crystal; symmetry; system; functional; remark; static dielectric constant; measured
CsScS2O8; P-3m1; on the lattice of RbScS2O8; LDA; -; 6.7; -
YAlO3; Imma; uniaxial strain ε = -2% along [100]; r2SCAN; -; 19.5; unstrained YAlO3 (orthorhombic, Pnma): static permittivity = 16 (at 1 MHz)
monoclinic Ga2S3; -; biaxially strained by -1.2% in the (001) plane; r2SCAN; -; 9.4; unstrained Ga2S3 (γ, F-43m): static permittivity = 7.5 (298 K, infrared reflectivity)
zinc-blende ZnSe; F-43m; at 1 GPa; PBEsol; doubtful; 10.1; ZnSe (F-43m) at ambient pressure: static permittivity = 9.1 (unclamped)
BaSrSc2Te6; Cm; -; r2SCAN; -; 16.0; -
Be2Zn2STe3; P-4m2; -; PBEsol; doubtful; 11.0; -
BaAlGaB2O7; R3; uniaxial strain ε = +2.4% along [11-20]; r2SCAN; -; 6.4; -
MgBiO3; R-3; -; r2SCAN; -; 21.8; -
Si2CN4; Aea2; +1% equibiaxial strain in (001), other strain components zero; PBEsol; -; 6.6; -
Ba2CdCaSe4; P2/m; -; PBEsol; -; 21.3; -
Mg2V2O7; P-1; biaxially strained by -1% in the (010) plane; r2SCAN; -; 11.5; unstrained Mg2V2O7 (P-1): static permittivity = 10.5 (polycrystal, microwave dielectric measurement)
Sr2IrH5; I4mm; -; SOGGA; doubtful; 14.1; -
Ag2CdSiS4; Pmn21; +1.2% biaxial strain in the (010) plane; r2SCAN; -; 8.9; -
Al2S2Se; Cc; -; r2SCAN; -; 7.9; -
LaPtSbO6; P312; -; LDA; -; 13.1; -
HfSnO4; Pnc2; -; r2SCAN; -; 15.6; -